DFT results

We ran rVV10 on Sb4S5 (P2_1) and found that its atomic volume is 29.2 Å³/atom.
When Cd2Ge (Fm-3m) is calculated with GGA-PBEsol, the atomic volume is 22.7 Å³/atom.
We ran r²SCAN-L on HfTiAu2 (P4mm) and found that its atomic volume is 18.3 Å³/atom.
When Cu2AlGaS4 (I-4) is calculated with GGA-PBEsol, the atomic volume is 18.2 Å³/atom.
When CaCu4P2 (R-3m) is calculated with HSE, the atomic volume is 15.1 Å³/atom.
When La3Zn2Al (P4/mmm) is calculated with SevenNet-l3i5 (machine-learned potential), the atomic volume is 26.9 Å³/atom.
We ran HSE on Sr2NiZnN (P4/mmm) and found that its atomic volume is 21.2 Å³/atom.
We ran rSCAN on Ta2Al3 (P4/m) and found that its atomic volume is 16.2 Å³/atom.
When BaMg2O3 (Immm) (+0.8% biaxial strain in the (100) plane) is calculated with SG4, the atomic volume is 13.2 Å³/atom.
When IrNi2Ag (R-3m) is calculated with GGA-PBEsol, the atomic volume is 13.0 Å³/atom.
When CuBS2 (I-42d) is calculated with PET-OMat-S (machine-learned potential), the atomic volume is 14.2 Å³/atom.
When SrIrNi (Imma) is calculated with HSE, the atomic volume is 17.8 Å³/atom.
We ran r²SCAN on AcScTeO6 (P312) (+2% uniaxial strain along [0001]) and found that its atomic volume is 14.9 Å³/atom.
When WMoIrPt (Pmmm) is calculated with GGA-PBEsol, the atomic volume is 14.8 Å³/atom.
When Mg3CdO4 (P3m1) is calculated with PBEsol+D3(BJ), the atomic volume is 12.7 Å³/atom.
When tetragonal SrMoO4 is calculated with PET-OMat-S (machine-learned potential), the atomic volume is 15.2 Å³/atom. Experimentally, SrMoO4 (I41/a) has a volume of 14.59 Å³/atom (diffraction).